DFT results

crystal; symmetry; method; remark; result; experiment
manganese bismuth telluride; R-3m, rhombohedral; MS2; -; "C33 20.2 GPa; C44 17.1 GPa; C66 23.0 GPa"; -
half-Heusler zirconium nickel tin; F-43m, cubic; optB86b-vdW; -; "C33 246 GPa; C44 68.6 GPa; C66 68.6 GPa"; -
smithsonite (ZnCO3); R-3c; HSEsol; -; "C33 169 GPa; C44 48.0 GPa; C66 78.4 GPa"; -
manganese aluminate spinel; Fd-3m, cubic; HSE06+D3; D3 may have made this false; "C33 284 GPa; C44 113 GPa; C66 113 GPa"; C44 124.9 GPa (single crystal, Brillouin scattering)
1T-titanium diselenide; -; MS2; -; "C33 15.4 GPa; C44 6.9 GPa; C66 41.5 GPa"; C33 39 GPa, C44 14.3 GPa (trigonal, single crystal, inelastic neutron scattering), C66 39 GPa (trigonal, single crystal, inelastic neutron scattering)
periclase (magnesium oxide); -; PBE0; -; "C33 306 GPa; C44 156 GPa; C66 156 GPa"; C44 155 GPa (periclase, single crystal, 298 K, adiabatic)
potassium lead chloride; P2_1/c, monoclinic; HSEsol; it relaxed far from the starting structure; "C33 39.8 GPa; C44 12.7 GPa; C66 14.9 GPa"; -
cadmium silicon phosphide; I-42d, tetragonal; PBE+D3; -; "C33 105 GPa; C44 54.1 GPa; C66 51.1 GPa"; -
titanium silicon carbide; P6_3/mmc, hexagonal; PBE+D3; -; "C33 379 GPa; C44 171 GPa; C66 147 GPa"; -
Re2C; P6_3/mmc, hexagonal; DFT-r2SCAN; -; "C33 1002 GPa; C44 267 GPa"; -
CuAu-type NbIr; -; revTPSS; -; "C33 478 GPa; C44 152 GPa; C66 53.6 GPa"; -
cyanospinel potassium tetracyanocadmate; -; DFT-PBE; -; "C33 20.3 GPa; C44 3.0 GPa; C66 3.0 GPa"; -